Calculated properties

crystal & space group & case & method & remark & result & observed \\
\hline
RuRh5Pd2 & I4/mmm, tetragonal & neutral point defect Pd_{Rh} (next to 4 Pd, 6 Rh and 2 Ru), vs. pure elements, 32 atoms/cell & r²SCAN & - & ΔE_f 0.09 eV & - \\
In2S3 & I4_1/amd, tetragonal & - & HSE & - & theoretical max. energy gap near E_F 1.908 eV; theoretical occupied-unoccupied gap 1.908 eV & band gap 2.12 eV (powder, optical characterisation) \\
Y6ScAlN8 & R-3m, rhombohedral & neutral point defect V_{Y} (site 3 of 3), 48-atom simulation cell & GGA-PBEsol & doubtful: the moment doesn't fit the electron count, so bands are partly filled on this k-mesh & total spin magnetic moment of the cell 1.869 μ_B; max. atomic spin moment m_s 0.254 μ_B & - \\
MgLaPdAg & R3m, rhombohedral & (11-20) surface, d_slab = 7.0 Å & HSE & doubtful: it includes the strain energy of another functional's geometry & E_surf 0.88 J/m^2 & - \\
Ca2MgO3 & P-3m1 & (11-20) surface, 4.9 Å film & rev-vdW-DF2 & - & theoretical E_g 1.50 eV & - \\
B4CO4 & - & (110) film, thickness ≈ 12 Å, indices referred to the ordered cell, S substituted for the outermost O & BLYP & - & electron affinity 3.72 eV & - \\
MnNiZn6 & P4/mmm & Cu substituting for Ni, 1 in 4 & SevenNet-0 (machine-learned potential) & - & substitution energy 0.40 eV & - \\
Zn2SiO4 phase II & - & point defect Ag_{Si}, 1 out of 8 & r²SCAN & - & total spin magnetic moment of the cell 3 μ_B; max. atomic spin moment m_s 0.758 μ_B & - \\
BaAl4S7 & Pmn21 & P substituting for S (site 3 of 4), 1 in 14 & HSE & - & length of lattice vector a 14.90 Å; lattice constant b 6.282 Å; unit-cell parameter c 5.957 Å; average nearest-neighbor distance at the 2-coordinate dopant site 2.317 Å; change in average atomic volume 0.425 % & - \\
HfZr2CN2 & I4/mmm, tetragonal & (100) surface, d_slab = 9.7 Å & HSE & - & average DOS within approximately ±0.2 eV of the Fermi level 0.326 states/eV per atom & - \\
layered perovskite Sr2TiO4 & - & point defect Se_{O} (next to 1 Ti), 12.5% Se substitution & GGA-PBEsol & - & theoretical max. energy gap near E_F 1.768 eV; theoretical occupied-unoccupied gap 1.768 eV & undoped Sr2TiO4 (K2MgF4-type layered perovskite, I4/mmm): band gap 3.46 eV (powder, diffuse reflectance spectroscopy) \\
Ca2IrAgC & P4/mmm, tetragonal & neutral point defect V_{C}, vs. pure elements, 30 atoms/cell & PET-MAD-S 1.6 (machine-learned potential) & - & ΔE_f 1.09 eV & - \\
A15 Cr & - & (111) surface, d_slab = 5.5 Å & GGA-PBEsol & - & E_surf 3.90 J/m^2 & Cr (bcc, Im-3m): mean surface energy 2.2 J/m² \\
Rb3NaW2O8 & P-3m1 & H substituting for O (2-fold site), 1 in 16 & r²SCAN & - & substitution energy 5.15 eV & - \\
W2TiMoSi4 & Pmm2, orthorhombic & neutral point defect V_{Ti} (next to 6 Si, 2 Ti and 4 W), 32-atom simulation cell & vdW-DF-cx & - & average DOS within approximately ±0.4 eV of the Fermi level 0.491 states/eV per atom & - \\
Hf5Pt3 & I4/mcm & neutral Pt vacancy (8-fold site), 32-atom cell & r2SCAN+SOC & - & average DOS within approximately ±0.4 eV of the Fermi level 0.949 states/eV per atom & - \\
Ba2Pt2InSnGe4 & P4mm, tetragonal & - & r²SCAN & doubtful: the k-mesh, or the interpolation on it, may be too coarse & length of lattice vector a 4.700 Å; unit-cell parameter c 10.63 Å & - \\
rock salt GaTe & - & point defect B_{Te}, 12.5% B substitution & GGA-PBEsol & - & average DOS within approximately ±0.4 eV of the Fermi level 0.308 states/eV per atom & - \\
Zr5Ga2C3 & C2/m, monoclinic & point defect Al_{Ga}, 1 out of 6 & r2SCAN+D3(BJ)-ATM & - & average DOS within approximately ±0.4 eV of the Fermi level 0.297 states/eV per atom & - \\
CaScSb & P4/nmm, tetragonal & neutral point defect Xe_{i}, 24-atom simulation cell & GAM & - & average DOS within approximately ±0.4 eV of the Fermi level 0.925 states/eV per atom & - \\
Pb2CdO2I2 & C2/m, monoclinic & - & HISS & - & average electron effective mass 0.43 mₑ & - \\
Ag3AsSe4 & Pmn21 & (100) surface, 15.9 Å film & DFT-LDA & doubtful: it includes the strain energy of another functional's geometry & E_surf 0.34 J/m^2 & - \\
SrPd2SnAs & Cmme, orthorhombic & point defect Si_{As}, 1 out of 6 & r2SCAN-L & - & average DOS within approximately ±0.4 eV of the Fermi level 0.487 states/eV per atom & - \\
MgTe & R-3m & sheet, 2 layers & r2SCAN+D3(BJ) & - & VBM depth below vacuum 6.02 eV & - \\